crystal	symmetry	case	theory	remark	result	measured
D022 TiAl$_{3}$	I4/mmm	-	PBE	-	elastic constant C13 45.87 GPa; elastic constant C33 214.8 GPa; elastic constant C44 91.74 GPa; Poisson's ratio (Hill average) 0.177; longitudinal speed of sound in a polycrystal 8.133 km/s; transverse speed of sound in a polycrystal 5.093 km/s	C13 = 45.5 GPa (tetragonal, single crystal), C33 = 217.5 GPa (tetragonal, single crystal), C44 = 92 GPa (tetragonal, single crystal), Poisson's ratio = 0.16 (single crystal)
VWN2	R-3m	on the lattice of ZrWN2	AM05	-	magnetic moment 0.38 μB/atom	-
zinc blende BSb	-	-	MACE-MPA-0+D3(BJ) (machine-learned potential)	-	bulk modulus 140 GPa	-
Y6GaAlC2	P4/mmm	-	PET-OMat-S (machine-learned potential)	-	elastic constant C44 59.66 GPa	-
YNbO4	P2/c	-2% biaxial strain in the (010) plane	PBEsol	-	lattice constant a 4.988 Å; lattice constant b 5.499 Å; lattice constant c 5.175 Å; density 5.784 g/cm³; mean distance to the nearest neighbour 1.953 Å; shortest distance from Y to its first shell of neighbours 2.248 Å	unstrained YNbO4 (β-fergusonite, C2/c): density = 5.57 g/cm³ (calculated from cell)
ceria (CeO$_{2}$)	-	-	HSE06	-	theoretical band gap 3.58 eV	band gap = 3.23 eV (fluorite, diffuse reflectance)
orthorhombic BiTaF$_{8}$	Cmmm	at 1.5 GPa	PBE0@PBE	-	theoretical band gap 5.70 eV	-
t-HfO$_{2}$	-	+1.6% axial strain in the [100] direction	r²SCAN	-	lattice constant c 5.197 Å; density 10.45 g/cm³; mean distance to the nearest neighbour 2.059 Å; shortest distance from O to its first shell of neighbours 2.051 Å; longest distance from O to its first shell of neighbours 2.075 Å; mean transverse strain -0.531 %	unstrained HfO2 (phase not stated): density = 10.108 g/cm³ (X-ray diffraction)
Ti2NbAl5	Pmm2	-	WC	-	density of states within about 0.2 eV of the Fermi level 0.501 states/eV per atom	-
orthorhombic SrVGe$_{2}$O$_{7}$	Cmcm	-	r²SCAN	-	largest spin moment on one atom 1.050 μB	-
tetragonal LaBa$_{2}$NbO$_{6}$	P4/mmm	-	PBEsol	-	formation energy -2.98 eV/atom	-
rhombohedral ordered InTe$_{0.5}$Se$_{0.5}$	R3m	-	r²SCAN+rVV10	doubtful: it includes the strain energy of another functional's geometry	formation energy -0.52 eV/atom	-
hexagonal AuCNS	P6$_{3}$mc	-	PBEsol	-	lowest optical phonon at the zone centre (negative if imaginary) -66.22 cm⁻¹	-
Ga8Te2Se5S	Pm	-	MACE-MPA-0+D3(BJ) (machine-learned potential)	-	volume 25.7 Å³/atom	-
tetragonal Ba$_{2}$TiMnO$_{6}$	P4/mmm	lattice parameters set to Ba$_{2}$ZrMnO$_{6}$ values	AM05	-	magnetic moment 0.30 μB/atom	-
monoclinic ordered SnSe$_{0.2}$Te$_{0.8}$	C2/m	-	revPBE	-	volume 32.9 Å³/atom	-
tetragonal Cu$_{2}$ZnHfS$_{4}$	I$\bar{4}$	-1% axial strain in the [110] direction	PET-OMAD-S (machine-learned potential)	-	energy relative to the unstrained cell 0.350 meV/atom; uniaxial stress, positive in tension -0.558 GPa	-
monoclinic In$_{4}$GaBN$_{6}$	Cm	-	HSE06	-	theoretical band gap 1.66 eV	-
monoclinic AgH$_{4}$GaO$_{4}$	P2/m	at 3 GPa	HSE06@PBE	-	theoretical smallest direct gap 2.933 eV	-
cubic TiCrCo$_{4}$	F$\bar{4}$3m	biaxially strained by -1.5% in the (001) plane	PW91	-	magnetic moment 1.26 μB/atom	-
tetragonal NbAs$_{2}$	I4/mmm	-	PBE+D3(BJ)	-	formation energy -0.47 eV/atom	-
monoclinic LaAgSTe	P2$_{1}$/c	biaxially strained by -0.8% in the (010) plane	MACE-MPA-0 (machine-learned potential)	-	volume 25.5 Å³/atom	-
trigonal ordered In$_{0.5}$Ga$_{0.5}$Sb	P3m1	-	LDA	-	volume 30.7 Å³/atom	-
GaAlB2N4	P3m1	+0.75% biaxial strain in the (0001) plane	PBEsol	-	lattice constant a 2.877 Å; lattice constant c 18.91 Å; density 4.272 g/cm³; mean distance to the nearest neighbour 1.677 Å; shortest distance from B to its first shell of neighbours 1.512 Å; longest distance from B to its first shell of neighbours 1.744 Å	-
2H-WSe2	P63/mmc	-2.4% uniaxial strain along [0001]	MACE-MPA-0+D3(BJ) (machine-learned potential)	-	lowest optical phonon at the zone centre (negative if imaginary) 23.21 cm⁻¹	-
FeNbAs2Cl2	P-6m2	spins ferromagnetic	PBEsol	-	magnetic moment 0.04 μB/atom	-
orthorhombic NaTa$_{2}$O$_{5}$	Pmmn	lattice parameters set to NaV$_{2}$O$_{5}$ values	r²SCAN	-	mean distance to the nearest neighbour 1.938 Å; mean distance from the Ta site to its 5 nearest neighbours 1.964 Å	-
Ga2Te2ClI	-	sheet, +0.75% biaxial strain in its plane	PBEsol	doubtful	ionization potential 6.10 eV	-
PbTe	-	sheet	PBEsol	-	electron effective mass 0.12 m_e	-
rutile TiO$_{2}$	P4$_{2}$/mnm	-	PBEsol	-	volume 10.3 Å³/atom	volume = 10.39 Å³/atom (diffraction)
SnGe7Si2	R3m	-	GFN1-xTB (tight binding)	-	density of states within about 0.2 eV of the Fermi level 0.068 states/eV per atom; shear modulus (Hill average) 30.12 GPa; Young's modulus (Hill average) 78.76 GPa; elastic constant C11 109.0 GPa; elastic constant C12 48.53 GPa; elastic constant C13 43.37 GPa	-
trigonal SnTaS$_{2}$Se$_{2}$	P3m1	-	PBE+D3(BJ)	-	volume 21.5 Å³/atom	-